We ran r²SCAN+rVV10 on Tl₂FeGaSe₄ (No. 115) and found that its net spin moment is 0.00 μB per atom.
When ZrNbTlC (P63mc) is calculated with DFT (r2SCAN), the E_form is -0.57 eV per atom.
We ran a learned potential, Reuss's bound at 300 K, on a structure that the potential relaxed and DFT didn't on KMgBS₃ (No. 198) and found that its KR (300 K, MLIP) is 30 GPa.
When K₂ThV₂O₈ (No. 166) is calculated with DFT-PBEsol, the net spin moment is 0.00 μB per atom.
We ran DFT (r2SCAN) on hexagonal La₂O₂S and found that its E_form is -3.47 eV per atom. In the lab, La2O2S (P-3m1) shows a formation enthalpy of -1724 kJ/mol (powder, average of compiled experimental values).
When Ti₃FeBe₃Si₂ (No. 189) (no spin) is calculated with DFT (r2SCAN), the E_form is -0.40 eV per atom.
When Cs₂AgCl₄ (No. 139) is calculated with r²SCAN+rVV10, the net spin moment is 0.00 μB per atom.
When RbAg₇S₄ (No. 85) is calculated with hybrid DFT (HSE06), the computed energy gap is 1.23 eV.
We ran DFT (r2SCAN) on Li3PS4 (Cm) and found that its hydrostatic piezoelectric charge coefficient is 10.0 pC/N, its largest shear piezoelectric strain constant is 30.7 pC/N and its maximum thickness-shear electromechanical coupling coefficient k² is 8.9 %.
We ran r²SCAN+rVV10 on Rb₂CuSbCl₆ (No. 225) and found that its E_form is -1.51 eV per atom.
We ran r²SCAN+rVV10 on Tl2HfCl6 (Fm-3m) and found that its V/N is 26.9 Å^3/atom.
We ran r²SCAN+rVV10 on AgBr (No. 63) and found that its ρ is 6.56 g/cm³, its E_hull (compound itself excluded from the hull) is 19 meV per atom and its atomisation energy per atom is 2.74 eV per atom. Experimentally, AgBr (Fm-3m) has a density of 6.47 g/cm³ (single crystal, 293 K) and a cohesive energy of 2.574 eV per atom (298 K).